crystal, symmetry, system, measured, method, remark, result
magnesium tin oxide MgSn5O6, "Cm, #8", -, -, SevenNet-l3i5+D3(BJ) (machine-learned potential), -, atomic volume 17.5 Å3/atom
FeBiLaScO6, "R3, #146", "ε_[0001] = +0.75%, uniaxial", -, SevenNet-l3i5 (machine-learned potential), not the ground state, strain energy per atom 0.230 meV per atom; uniaxial normal stress (compression negative) 0.736 GPa
FeB-type TiSi, Pnma, +1.2% biaxial strain in the (001) plane, -, DFT (PBEsol), doubtful, density of electronic states g(E) within roughly 0.2 eV on either side of the Fermi level 0.296 states/eV per atom
ErLaPAs, "R3m, #160", "ε_[0001] = +0.5%, uniaxial", -, SevenNet-0 (machine-learned potential), -, strain energy per atom 0.148 meV per atom; uniaxial normal stress (compression negative) 0.370 GPa
manganese titanium oxide MnTiO4, "Cmmm, #65", +1.6% (100) biaxial strain, -, DFT-LDA, -, maximum local spin moment 2.495 μB; strain energy per atom 8.723 meV per atom; mean in-plane stress (negative in compression) 9.373 GPa
intermetallic Ti4Co5Ni, "P4/mmm, #123", "(110) biaxial strain, ε∥ = +1%, ε⊥ = 0", -, DFT (PBEsol), doubtful, density of electronic states g(E) within roughly 0.2 eV on either side of the Fermi level 1.173 states/eV per atom; maximum local spin moment 0.558 μB; strain energy per atom 3.500 meV per atom
intermetallic Ag2CuIn, "P3m1, #156", -, -, PET-OMAD-S (machine-learned potential), -, atomic volume 17.2 Å3/atom
GeSb2Te4, "I-4m2, #119", -, -, DFT-LDA, -, atomic volume 30.5 Å3/atom
IrSi, P213, -, IrSi (Pnma): volume = 13.99 Å³/atom (diffraction), DFT (PBEsol), -, atomic volume 13.2 Å3/atom
potassium lanthanum scandium telluride K2LaScTe4, "C2/m, #12", -, -, DFT (PBE), -, mh* (harmonic average over directions) 0.352 m_e; shear modulus (VRH average) 16.54 GPa; Young's modulus (Voigt–Reuss–Hill average) 41.14 GPa; Poisson's ratio (Voigt–Reuss–Hill average) 0.243; polycrystalline longitudinal sound velocity 3.334 km s⁻¹
gallium tantalum oxide GaTaO4, "I41/amd, #141", -, -, DFT (PBEsol), -, ΔHf -2.41 eV atom⁻¹
VSeTe, -, "2D sheet, uniaxial strain of +2% parallel to the shortest primitive vector", -, PET-OMat-S+D3(BJ) (machine-learned potential), -, strain energy per atom 2.109 meV per atom; uniaxial stress (tension positive) 0.997 N/m
ZnGeN2, "P21/c, #14", "uniaxial ε_[100] = +2%, ε⊥ = 0", -, DFT (PBE), -, ⟨dNN⟩ 1.918 Å; minimum first-shell coordination distance d_min of Zn 2.016 Å; longest Zn–X distance (X = first-shell neighbor) 2.133 Å
Ti4C3N, "R-3m, #166", +1.2% (0001) biaxial strain, -, CHGNet 0.3.0 (machine-learned potential), -, atomic volume 10.1 Å3/atom
TiSiO4, "Cmmm, #65", "ε_[100] = +0.8%, uniaxial", -, DFT (PBE), -, atomic volume 9.4 Å3/atom
SrCdF4, P4/nmm, -, -, DFT (PBEsol), -, atomic volume 14.4 Å3/atom
Ag4AsH, "R-3m, #166", -, -, MS2, doubtful: it includes the strain energy of another functional's geometry, ΔHf 0.29 eV atom⁻¹
zinc-blende CdTe, F-43m, +0.75% biaxial strain in the (001) plane, unstrained CdTe (F-43m): volume = 34.01 Å³/atom (diffraction), PET-OMAD-S (machine-learned potential), -, atomic volume 34.4 Å3/atom
intermetallic ScNbSn4, "F222, #22", +3% (010) biaxial strain, -, DFT (PBEsol), -, longest Sc–X distance (X = first-shell neighbor) 3.256 Å; lattice strain Δd/d0 of the (010) planes -0.994 %
SiC7, "P-43m, #215", +2% (001) biaxial strain, -, DFT (PBE), -, static dielectric constant ε0 7.2
barium titanium manganese oxide Ba4TiMn3O12, "Cmmm, #65", -, -, PBE+U, -, maximum local spin moment 3.510 μB
ordered AlSe0.625S0.375, "Pm, #6", +1.6% (001) biaxial strain, -, PBE+D3, -, mh* (harmonic average over directions) 0.461 m_e
Hf2N2S, "P63/mmc, #194", "(0001) biaxial strain, ε∥ = -4.5%, ε⊥ = 0", -, DFT (PBEsol), -, mh* (harmonic average over directions) 0.406 m_e; strain energy per atom 95.22 meV per atom; mean in-plane stress (negative in compression) -26.98 GPa
La3Cs3Si2Br4, "Cc, #9", -, -, PET-OMat-S+D3(BJ) (machine-learned potential), -, lowest zone-centre optic mode frequency (negative when imaginary) 22.54 cm⁻¹